Simulation summary

Formula  Space group  Case  lab value  Theory  Result
alpha-Zn₂V₂O₇  C2/c  -  -  r2SCANh  theoretical smallest direct gap 3.87 eV; mass density 3.97 g/cm³; E_compound − E_competing phases -22 meV per atom
Ta₅W₂  R3̄m  -  -  r2SCAN  H adsorption energy (r2SCAN) -1.112 eV
Zn₅Se₄S  I4̄  -  -  DD-r2SCANH with spin-orbit coupling  energy by which the lowest direct gap exceeds the band gap with the DD-r2SCANH functional 0.00 eV
CoNb₄Te₄  Pbam  -  -  r2SCAN+rVV10  E_form -0.48 eV atom⁻¹
Li₂TcCl₆  R3̄  -  -  r2SCAN+rVV10  exfoliation energy (E_exf) 12.3 meV Å⁻²; E_exf (no vdW term) 2.33 meV Å⁻²
Ag2BiSbSe4  I-4m2  neutral Bi vacancy  -  r2SCAN+rVV10  change in net magnetic moment per vacancy 0.00 μB
HgZn₃Te₄  Pmn2₁  Cu at the Hg position  -  r2SCAN+rVV10, against HSE06's band edges  energy of the defect's acceptor level (E_VBM = 0) 0.31 eV; ionization energy of the deepest defect level, measured from the nearer band edge 0.31 eV
Ag₂CdSnSe₂S₂  Pc  -  -  r2SCAN+rVV10  bulk modulus B 54 GPa
NaAlSe₂  I4/mcm  -  NaAlSe2 (C2/c): volume 24.88 Å³/atom (diffraction)  r2SCAN  average volume per atom 23.1 A^3/atom
La7Co2In3  Cmmm  -  -  r2SCAN  mass density 6.64 g/cm³; E_compound − E_competing phases 55 meV per atom; E_coh 4.02 eV atom⁻¹; electronic DOS g(EF) 0.71 per eV per atom
Ho3Co4Ga4  I-43m  -  -  revTPSS  mass density 9.13 g/cm³; electronic DOS g(EF) 0.76 per eV per atom
Ag₂CuCoO₄  P2/m  -  -  r2SCAN+U  magnetic moment 0.00 Bohr magnetons per atom
Ti₃Pd₅  P4/mmm  -  -  PBEsol  magnetic moment 0.00 Bohr magnetons per atom
Fe₃InGe₂  P6/mmm  -  -  r2SCAN  γ (most stable face and termination) 0.79 J/m²; WF of the most easily formed facet in its most stable termination 4.66 eV
CaMgF₄  P2₁/c  -  -  r2SCAN  average volume per atom 12.3 A^3/atom
Ni₂ZrGe  P6₃/mmc  -  -  r2SCAN  shear modulus 85 GPa; E 221 GPa